{"formula": "yttrium aluminum garnet (Al5Y3O12)", "case": "T = 300 K", "xc": "r2SCAN meta-GGA", "phonon thermal conductivity [W/(m·K)]": 9.6, "lattice thermal conductivity κ_pure of isotopically pure material [W/(m·K)]": 9.7, "κ_lat (grain size 100 nm) [W/(m·K)]": 4.6, "lattice heat diffusivity [mm²/s]": 3.6, "volumetric specific heat at constant volume [MJ/(m³ K)]": 2.67, "heat-capacity-weighted anharmonic phonon linewidth as a percentage of frequency": 1.2, "experiment": "thermal conductivity 13 W/(m K) (undoped host)"}
{"formula": "SnSrTeO6", "sg": "P312", "xc": "r2SCAN meta-GGA", "calculated energy band gap [eV]": 3.48}
{"formula": "VZn2N3", "sg": "Cmc21", "case": "T = 600 K", "xc": "r2SCAN meta-GGA", "phonon thermal conductivity in the a direction inside one 100 nm grain [W/(m·K)]": 5.7, "intragranular κ_lat along the b axis (grain size 100 nm) [W/(m·K)]": 5.8, "κL ∥ c (within one 100 nm grain) [W/(m·K)]": 6.7}
{"formula": "AlNb2C MAX phase", "xc": "r2SCAN meta-GGA", "room-temperature resistivity [μΩ-cm]": 16.0, "experiment": "resistivity 29 μΩ cm (300 K)"}